Crystal & Symmetry & Case & Method & Remark & Volume [Å³ per atom] & experiment \\
\hline
Ta2WCB2 & Amm2 & - & r2SCAN & - & 11.9 & - \\
Pt$_4$GeSi & P4/mmm, No. 123 & - & PET-OMat-S (machine-learned potential) & - & 16.4 & - \\
LaZnAl & Imm2 & +1% biaxial strain in the (001) plane & r2SCAN+SOC & - & 23.3 & - \\
HfZr$_3$Pt$_2$ intermetallic & P4mm, No. 99 & - & optB88-vdW & - & 19.9 & - \\
sodium tantalum oxide (NaTaO$_3$) & Cmmm, No. 65 & - & PBEsol & - & 12.8 & NaTaO3 (Pnma): volume = 12.54 Å³/atom (diffraction) \\
Ga$_3$InN$_3$As & P3m1, No. 156 & - & BEEF-vdW & - & 15.7 & - \\
BaYZn4 & Immm & - & PBEsol & - & 22.8 & - \\
magnesium zinc oxide (Mg$_5$ZnO$_6$) & R32, No. 155 & ε$_{biax}$ = -0.5% in the (0001) plane & r2SCAN & - & 10.9 & - \\
yttrium indium scandium nitride (YIn$_2$ScN$_4$) & Pm, No. 6 & - & HSE06 & - & 15.7 & - \\
rubidium silver zinc selenide (RbAgZnSe$_2$) & Cmme, No. 67 & - & HISS & - & 28.6 & - \\
Zn$_4$Hg$_4$Se$_5$S$_3$ & P1, No. 1 & - & HSE06 & - & 24.8 & - \\
B2 TiCo & - & - & PET-OMat-S (machine-learned potential) & - & 13.3 & - \\
Al$_4$InN$_2$P$_3$ & R3m, No. 160 & - & HSE06 & - & 17.2 & - \\
Ti$_4$AgAl$_5$ intermetallic & P4/mmm, No. 123 & - & r2SCAN+rVV10 & - & 16.0 & - \\
orthorhombic SiS$_2$ & - & - & r2SCAN+D3(BJ) & - & 24.1 & volume = 24.65 Å³/atom (diffraction) \\
MgK2ZnF6 & Fm-3m & - & LDA & - & 12.4 & - \\
CaTl$_2$GeS$_4$ & I-42m, No. 121 & - & AM05 & - & 25.2 & - \\
Sc2S2Te & Immm & +4.5% biaxial strain in the (100) plane & PBEsol & - & 25.7 & - \\
palladium lead bromide (PdPbBr$_6$) & R-3m, No. 166 & - & SevenNet-l3i5 (machine-learned potential) & - & 35.8 & - \\
rubidium scandium fluoride (RbSc$_2$F$_7$) & Cmmm, No. 65 & - & MS0 & - & 14.6 & - \\
TaNbWMo intermetallic & P4mm, No. 99 & - & optB88-vdW & - & 16.9 & - \\
B$_4$PAsSb$_2$ & R3m, No. 160 & [11-20] axis strained uniaxially by +0.5% & HSE06 & - & 15.2 & - \\
PtBiTe & Pmn21 & - & PET-OMAD-S (machine-learned potential) & - & 25.9 & - \\
Cu$_2$SrSiSSe$_3$ & P1, No. 1 & - & PBEsol & - & 21.8 & - \\
monoclinic ZrO2 & P21/c & - & r2SCAN & - & 11.8 & volume = 11.72 Å³/atom (diffraction) \\
TiNbSiGe$_3$ & C2, No. 5 & - & r2SCAN & - & 15.6 & - \\
PbCsCO$_3$F & P-6m2, No. 187 & ε$_{biax}$ = +0.5% in the (0001) plane & PBEsol+SOC & - & 17.9 & unstrained PbCsCO3F (P-6m2): volume = 18.35 Å³/atom (293 K, diffraction) \\
Ag$_2$HgSiTe$_4$ & I-42m, No. 121 & - & PET-OMat-S+D3(BJ) (machine-learned potential) & - & 30.9 & - \\
Y$_2$RuZn$_2$ intermetallic & I4/mmm, No. 139 & - & r2SCAN & - & 20.1 & - \\
As$_2$CuO$_4$ & P4/ncc, No. 130 & - & PBEsol & not the ground state & 13.1 & As2CuO4 (P42/mbc): volume = 14.65 Å³/atom (diffraction) \\
Rb$_2$Cs$_2$Br$_3$I & Cmmm, No. 65 & - & PET-OMAD-S (machine-learned potential) & - & 45.6 & - \\
zirconium aluminum antimonide (Zr$_2$AlSb$_3$) & P-4m2, No. 115 & - & PET-MAD-S 1.6 (machine-learned potential) & - & 22.8 & - \\